Calculated properties

tetragonal ordered AuBr0.5I0.5 in P-421m, -1% uniaxial strain along [110] by evGW0@r2SCAN => calculated smallest direct gap 2.640 eV
tetragonal SrRhGeSi2 in I4mm by AM05 => volume per atom 18.4 Å3/atom
Al2SnSe in I-42d, +3% biaxial strain in the (110) plane, other dimensions held by DFT-PBEsol => lowest q = 0 optical phonon frequency ν_opt (minus sign if imaginary) 66.46 1/cm
Heusler TiCu2Al, -1.5% uniaxial strain along [110] by DFT-PBEsol => volume per atom 13.1 Å3/atom [measured: unstrained TiCu2Al (Fm-3m): volume = 13.66 Å³/atom (diffraction)]
layered LiMoO2 in R-3m, at 6 GPa by WC => DOS within ~0.2 eV of E_F 0.237 states/eV per atom, ⟨v_F⟩ 6.669 10⁵ m/s
orthorhombic Ca2RhCuGa in Imm2, at 2 GPa by OFR2 => calculated band gap E_g 0.00 eV
rhombohedral ordered Sc0.4Ga0.4Al0.2N in R3m by DFT-PBEsol => electron effective mass m* 0.48 m₀
orthorhombic ordered Sn0.25Ge0.25Si0.5O2 in Cmm2 by DFT-HSE06 => calculated smallest direct gap 4.649 eV, m_h* (harmonic average over directions) 1.364 m₀, modulus of rigidity (Hill average) 160.9 GPa, VRH Young's modulus 401.3 GPa, Poisson's ratio from the Hill-averaged bulk and shear moduli 0.247, polycrystalline P-wave velocity 9.173 km s⁻¹
Ba3Lu2Se6 in I4/mmm by DFT-HSE06 => electron effective mass m* 0.83 m₀
hexagonal RbZnAs in P-6m2 by Hartree-Fock => calculated smallest direct gap 6.236 eV
trigonal AuAgCl6 in P312 by MACE-MPA-0 (machine-learned potential) => lowest q = 0 optical phonon frequency ν_opt (minus sign if imaginary) 57.63 1/cm
monoclinic CaP2O6 in C2/m by DFT-PBEsol => E_f -2.41 eV/atom [measured: CaP2O6 (amorphous): formation enthalpy = -587 kcal/mol (298 K)]
orthorhombic CsCuSe in Cmcm, +2.4% uniaxial strain along [100] by PBE0+SOC (remark: without LO-TO splitting) => ω_max(Γ) 327 1/cm
TaMoAs2 in Imm2 by optPBE-vdW => DOS within ~0.2 eV of E_F 0.381 states/eV per atom, ⟨v_F⟩ 4.432 10⁵ m/s
Ga2PSb in R3m by BEEF-vdW (remark: without LO-TO splitting) => ω_max(Γ) 338 1/cm
Ga4S4TeSe in Imm2 by DFT-r2SCAN (remark: doubtful) => m_h* (harmonic average over directions) 2.073 m₀